Task: estimate the PBEsol result for CrGaO3 (R32) (+0.75% biaxial strain in the (0001) plane).
Answer: a-axis lattice constant 5.034 Å, unit-cell parameter c 13.24 Å, ρ$_{calc}$ 5.821 g/cc, average nearest-neighbor distance 1.953 Å, distance from oxygen to the closest atom in its first coordination shell 1.943 Å and distance from O to its farthest first-shell neighbor 2.068 Å

Q: What does PBEsol give for monoclinic Sn$_2$PbBaO$_6$ (Pm, monoclinic) (constrained to the BaPbTi$_2$O$_6$ lattice)?
A: The conduction-band effective mass is 0.28 mₑ.

Experiment gives CoAl (Pm-3m) a Young's modulus of 294 GPa (B2).
Task: estimate the PET-OMat-S (machine-learned potential) result for B2 CoAl (Pm-3m).
Answer: arithmetic mean of the Voigt and Reuss shear moduli 101.8 GPa, aggregate Young's modulus Y (VRH) 256.1 GPa, elastic modulus C$_{11}$ 260.2 GPa, elastic modulus C$_{12}$ 133.9 GPa, elastic modulus C$_{44}$ 140.2 GPa and Poisson's ratio ν$_H$ in the Hill approximation 0.258

Task: estimate the HSE06@PBE result for cubic SnZrPb$_2$O$_6$ (Fm-3m, cubic) (at p = 7.5 GPa).
Answer: theoretical minimum direct band gap 3.668 eV

Experiment gives unstrained SiO2 (P6222) a volume of 13.23 Å³/atom (diffraction).
Task: estimate the PET-OMAD-S (machine-learned potential) result for β-quartz silica (-1.6% (0001) biaxial strain).
Answer: mean atomic volume 13.7 Å³/atom

Task: estimate the LDA result for orthorhombic ZrGeO$_4$ (zirconium germanate) (Cmmm, orthorhombic).
Answer: conduction-band effective mass 0.34 mₑ

Task: estimate the PBEsol result for orthorhombic AuAsF$_4$ (Cmmm, orthorhombic).
Answer: ρ$_{calc}$ 5.886 g/cc, average nearest-neighbor distance 2.102 Å, a-axis lattice constant 7.750 Å, unit cell dimension b 8.058 Å, unit-cell parameter c 3.143 Å and average distance from the Au site to its 6 nearest neighbors 2.518 Å

As measured, Ni (Fm-3m) has an ordered moment of 0.62 μB (for Ni, neutron scattering).
Task: estimate the r2SCAN result for Ni (Fm-3m).
Answer: electronic DOS in a window of about ±0.2 eV centered on the Fermi energy 1.410 states/eV per atom, ⟨v$_F$⟩ 3.240 10⁵ m/s, spin polarization near the Fermi level -80.23 % and maximum spin magnetic moment on a single atom 0.803 μ_B

Task: estimate the PBEsol result for Pt3CoGe2Si2 (Pm).
Answer: ΔE$_f$ -0.59 eV/atom

Q: What does LDA give for orthorhombic Al$_4$NiPt$_2$Ir (Pmm2, orthorhombic) (remark: doubtful: it includes the strain energy of another functional's geometry)?
A: The ΔE$_f$ is -0.89 eV/atom.

Q: What does r²SCAN+rVV10 give for trigonal Sn$_4$Si$_4$C$_5$Ge$_3$ (P3m1, trigonal) (at p = 1.5 GPa)?
A: The electronic DOS in a window of about ±0.4 eV centered on the Fermi energy is 0.136 states/eV per atom.

Task: estimate the mBJ result for orthorhombic Zr$_2$SrBaO$_6$ (Imm2, orthorhombic).
Answer: theoretical minimum direct band gap 4.596 eV

When AlN (Fm-3m) is measured, a = 4.043 Å (rock salt (B1)). When AlN (hexagonal, P63mc) is measured, the density is 3.25 g/cm³ (293 K).
Task: estimate the r2SCAN result for AlN (Fm-3m).
Answer: ρ$_{calc}$ 4.148 g/cc, average nearest-neighbor distance 2.017 Å, a-axis lattice constant 4.034 Å and average distance from the Al site to its 6 nearest neighbors 2.017 Å

Task: estimate the MACE-MPA-0+D3(BJ) (machine-learned potential) result for rhombohedral Al$_2$ScLaO$_6$ (R3, rhombohedral).
Answer: bulk modulus B 185 GPa

Task: estimate the PBE result for monoclinic CoMnOS (Cm, monoclinic) (under uniaxial strain of +2% in the [010] direction, other dimensions fixed).
Answer: total magnetic moment per atom 0.00 μB/atom

Q: What does MACE-MPA-0 (machine-learned potential) give for orthorhombic MgBaOS (Cmcm, orthorhombic)?
A: The mean atomic volume is 21.0 Å³/atom.